{"compound": "hcp Co", "space_group": "#194", "method": "EAM (force field)", "single-crystal elastic constant C44 [GPa]": 65.09, "VRH Poisson's ratio": 0.342, "isotropic aggregate VP [km/s]": 5.621, "S-wave velocity of the polycrystalline material [km/s]": 2.754, "ΘD (elastic) [K]": 412.4, "expt.": "C44 = 78.3 GPa (hcp, single crystal), Poisson's ratio = 0.33, longitudinal speed of sound = 5.73 km/s (polycrystal), transverse speed of sound = 3000 m/s, Debye temperature = 445 K (low-temperature value)"}
{"compound": "AsSbI6", "space_group": "#146", "method": "PET-MAD-S 1.6+D3(BJ) (machine-learned potential)", "single-crystal elastic constant C44 [GPa]": 7.20, "VRH Poisson's ratio": 0.223}
{"compound": "YSc3Al3N7 (yttrium scandium aluminum nitride)", "space_group": "#160", "method": "PET-OMAD-S (machine-learned potential)", "single-crystal elastic constant C44 [GPa]": 133.9, "VRH Poisson's ratio": 0.215, "isotropic aggregate VP [km/s]": 9.375, "S-wave velocity of the polycrystalline material [km/s]": 5.651, "ΘD (elastic) [K]": 853.7}
{"compound": "CdHg2SeTe2", "space_group": "#156", "method": "r2SCAN", "single-crystal elastic constant C44 [GPa]": 11.59, "VRH Poisson's ratio": 0.358, "isotropic aggregate VP [km/s]": 2.934, "S-wave velocity of the polycrystalline material [km/s]": 1.380, "ΘD (elastic) [K]": 143.5}
{"compound": "SnGe2Se3", "space_group": "#156", "method": "PBEsol", "remark": "doubtful", "single-crystal elastic constant C44 [GPa]": 42.08, "VRH Poisson's ratio": 0.236, "isotropic aggregate VP [km/s]": 3.919, "S-wave velocity of the polycrystalline material [km/s]": 2.304, "ΘD (elastic) [K]": 266.7}
{"compound": "Ti-W-Co-Al compound TiWCoAl5", "space_group": "#123", "method": "EAM (force field)", "single-crystal elastic constant C44 [GPa]": 46.74, "VRH Poisson's ratio": 0.366}
{"compound": "BaSrPb2O6", "space_group": "P4/mmm", "method": "SevenNet-l3i5 (machine-learned potential)", "single-crystal elastic constant C44 [GPa]": 45.04, "VRH Poisson's ratio": 0.276, "isotropic aggregate VP [km/s]": 4.906, "S-wave velocity of the polycrystalline material [km/s]": 2.731, "ΘD (elastic) [K]": 358.0}
{"compound": "Ta3Ti2V2C7 (tantalum titanium vanadium carbide)", "space_group": "#166", "method": "PET-MAD-S 1.6 (machine-learned potential)", "single-crystal elastic constant C44 [GPa]": 201.1}